At the PET-MAD-S 1.6 (machine-learned potential) level, Mg2Zn3Se5 (I-4m2) shows a ΔHf of -1.10 eV/atom. At the HSE06+D3(BJ) level, As(Se) in Sb2S2Se (R3m) (1/7 substitution) (remark: doubtful: it includes the strain energy of another functional's geometry) shows a ΔE_sub of 1.03 eV. When Ag (P63/mmc) is measured, the volume is 18.04 Å³/atom (diffraction). At the r2SCAN+D3(BJ) level, 4H-Ag (P63/mmc) shows a cell volume per atom of 16.9 A^3/atom. At the r2SCAN level, SrIr2CuGa4 (R-3m) shows a cell volume per atom of 17.9 A^3/atom. According to PBEsol, Cs2PbSn2Te4 (C2/m) has a transverse elastic wave velocity in the polycrystal of 1.325 km/s and a θD^el of 130.1 K. At the HSE06 level, AlB3P4 (R3m) shows a theoretical largest energy gap near the Fermi level of 0.594 eV and a theoretical E_LUMO − E_HOMO of 0.594 eV. At the HSEsol level, a (10-10) film of GdLa2O3 (about 9 Å thick (on the ordered crystal's own axes)) shows a magnetization M of 1.23 μB/atom. At the HSE06 level, ZrTi2N2O3 (C2/m) shows a lattice parameter a of 10.14 Å, a cell parameter along the b axis of 3.912 Å and a c-axis length of 9.942 Å. At the SCAN+rVV10 level, the (100) surface of Mn2Fe3Ni2 (C2/m) (14.8 Å film) (remark: not the ground state; doubtful: it includes the strain energy of another functional's geometry) shows a surface energy γ of 2.19 J m⁻². At the HSE06 level, In(V) in calcium metavanadate (C2/m) (1/6 substitution) (remark: doubtful) shows a theoretical largest energy gap near the Fermi level of 1.907 eV. At the r2SCAN level, neutral V(Cu) in Mg3Y3Cu2Ga (P31m) (supercell size: 27 atoms, reference: pure elements) shows a defect formation enthalpy ΔHf of 1.16 eV. At the HSE06 level, the (11-20) surface of HfTiPd4Al2 (P-6m2) (10.6 Å film) shows a N(E) within ~0.2 eV of EF of 0.480 states/eV per atom. At the vdW-DF3-opt1 level, ScIn3AlN5(100) surface (Imm2) (d_slab = 6.9 Å) shows a CBM depth below vacuum of 4.58 eV. According to PET-MAD-S 1.6+D3(BJ) (machine-learned potential), In2GaP2Sb(100) surface (I-4m2) (d_slab = 6.3 Å) has a surface energy γ of 0.75 J m⁻². According to PET-OMAD-S+D3(BJ) (machine-learned potential), a neutral S vacancy (next to 2 Cd and 2 Zn) in CdZn3STe3 (Pm) (32-atom cell, from the pure elements) has a defect formation enthalpy ΔHf of 3.22 eV. At the r2SCAN level, MgLaIr2Ge2(10-10) surface (P-3m1) (d_slab = 3.7 Å) shows a surface energy γ of 1.41 J m⁻². According to HSE06, Al(Sc) (4-fold site) in Sc5AgSe8 (I-4m2) (1/10 substitution) (remark: doubtful: it includes the strain energy of another functional's geometry) has a ΔE_sub of 1.96 eV. At the HSE06 level, the (001) surface of NbMoSi (Pnma) (16.1 Å film) shows a theoretical band-gap energy of 0.00 eV. At the HSE06 level, MgAgSn(110) surface (F-43m) (d_slab = 18.2 Å) shows a N(E) within ~0.2 eV of EF of 0.337 states/eV per atom. According to PBEsol, Ba substituting for La in LaIr (P63/mmc) (1 in 16) has a ΔE_sub of 1.68 eV. At the OFR2 level, CoNi2Se4 (C2/m) shows a N(E) within ~0.2 eV of EF of 0.615 states/eV per atom. At the r2SCAN level, neutral Ga(Pt) (site 1 of 3) in Ca2MnPt4Ga3 (P-4m2) (supercell size: 30 atoms, reference: pure elements) shows a defect formation enthalpy ΔHf of 1.54 eV. At the TASK level, BaMgAsH (P3m1) shows a reciprocal of the direction-averaged inverse hole effective mass of 0.701 mₑ. According to PBEsol+SOC, NdAlH6(11-20) surface (R-3m) (d_slab = 6.3 Å) has a magnetization M of 0.37 μB/atom. At the HSE06 level, As(Te) in Hg3Se2Te (Pmm2) (1/4 substitution) shows a theoretical E_LUMO − E_HOMO of 0.000 eV. At the r2SCAN level, Ca2NF (Fd-3m) shows a ΔHf of -2.26 eV/atom. According to PBEsol+D3(BJ), neutral V(S) (site 2 of 3) in Zn6S5Se (C2) (supercell size: 36 atoms, reference: pure elements) (remark: doubtful: it includes the strain energy of another functional's geometry) has a defect formation enthalpy ΔHf of 4.37 eV. At the r2SCAN level, neutral v(Sn) in V3Sn (P4/mmm) (V-rich environment, 32 atoms per supercell) shows a defect formation enthalpy ΔHf of 3.10 eV. At the MN15 level, neutral Sc(In) (site 2 of 2) in RbScIn2Cl6 (R3) (calculated in a cell of 40 atoms) shows a theoretical largest energy gap near the Fermi level of 2.852 eV, a total spin magnetic moment of the cell of 2 μ_B and a maximum spin magnetic moment on a single atom of 0.673 μ_B. According to HSE06, Ti4Mo3(0001) surface (R-3m) (d_slab = 12.8 Å) (remark: doubtful: it includes the strain energy of another functional's geometry) has a surface energy γ of 2.90 J m⁻². At the PET-MAD-S 1.6 (machine-learned potential) level, Rb2BaCd2Se3S (Cm) shows a ΔHf of -1.38 eV/atom. According to WC, IrRh3(110) surface (Pmmm) (d_slab = 10.9 Å) has a work function of 5.39 eV.